When FeSn2F6 (space group C2) is calculated with r²SCAN+U, the ρ is 4.61 g/cm^3 and the decomposition energy ΔE_d (compound minus competing phases) is 50 meV per atom.

When tetragonal GaLi2NaP2 (space group #122) is calculated with r2SCAN meta-GGA, the electronic contribution to the dielectric constant from r2SCAN is 7.49.

We ran r2SCAN meta-GGA on orthorhombic BCrO4V (space group #62) and found that its formation energy per atom is -2.5 eV per atom.

When NOI (space group Pnma) is calculated with DD-r²SCANH with spin-orbit coupling, the DD-r2SCANH minimum direct gap minus fundamental gap is 0.11 eV.

We ran r2SCAN meta-GGA on TlPO4 (space group I-4) and found that its total magnetic moment per atom is 0.0 Bohr magnetons per atom.

When orthorhombic BiNbO4 (space group #36) is calculated with r2SCAN meta-GGA, the volume per atom is 14 Å³/atom. In experiments on BiNbO4 (P-1), the volume is 13.55 Å³/atom (diffraction).

We ran r²SCAN+U on Fe11O16 (space group Pm) and found that its volume per atom is 11 Å³/atom.

We ran DFT (PBE) on rhombohedral CoNiO2 (space group #166) and found that its formation energy per atom is -0.8 eV per atom.